DFT results

Li4OBr2 (I4/mmm)
functional: HSE06 hybrid DFT
calculated energy gap: 6.09 eV

Pd3Mg2Sb (P-3m1)
functional: r2SCAN meta-GGA
rigidity modulus: 36 GPa
modulus of elasticity: 99 GPa

strontium zirconium selenide (SrZrSe3) (Pnma)
functional: HSEsol
average volume per atom: 25.1 Å^3/atom

AuTb6Sb5 (C2/m)
functional: r2SCAN meta-GGA
K0: 66 GPa

CaGa2Te4 (Cccm), element: Te
functional: r²SCAN, initial state alone
average Te 3d5/2 binding energy in the initial-state approximation: 571.20 eV
range of initial-state Te 3d5/2 binding energies across sites: 0.01 eV

BiAu2Ca2 (P4/mbm)
functional: r²SCAN+rVV10
K0: 59 GPa

ScLa15Ba8O32 (R-3m)
functional: HSE06 hybrid DFT
calculated energy gap: 4.77 eV

PtYP (P-6m2)
functional: r2SCAN meta-GGA
crystal density: 9.16 g/cm^3
E_compound − E_competing phases: -70 meV per atom
E_coh: 5.91 eV per atom
density of states at the Fermi level: 0.36 per eV per atom

MgCu2SiSe4 (I-4), no spin
functional: HSE06 hybrid DFT
calculated minimum vertical gap between the valence and conduction bands: 2.20 eV
crystal density: 4.61 g/cm^3
experiment: MgCu2SiSe4 (orthorhombic, Pmn21): density = 4.676 g/cm³ (single crystal, calculated from X-ray cell)

MoSi8As7S8 (P1)
functional: r²SCAN+rVV10
formation energy: -0.26 eV per atom

HfCu2Ca2S5 (C2/m)
functional: HSE06 hybrid DFT
calculated minimum vertical gap between the valence and conduction bands: 1.26 eV

Zn6Ba5 (Cmmm)
functional: r²SCAN+rVV10
rigidity modulus: 7 GPa
modulus of elasticity: 18 GPa

Mn2SrF6 (P-31m)
functional: r²SCAN+U
average volume per atom: 15.3 Å^3/atom

calcite-type aluminum orthoborate (R-3c)
functional: HSE06 hybrid DFT
calculated energy gap: 7.94 eV

K2GeAs2 (Ibam)
functional: DD-r²SCANH with spin-orbit coupling
DD-r2SCANH minimum direct gap minus fundamental gap: 0.10 eV

PdMg (P4/mmm)
functional: revTPSS
average volume per atom: 15.6 Å^3/atom
experiment: PdMg (Pm-3m): volume = 15.19 Å³/atom (diffraction)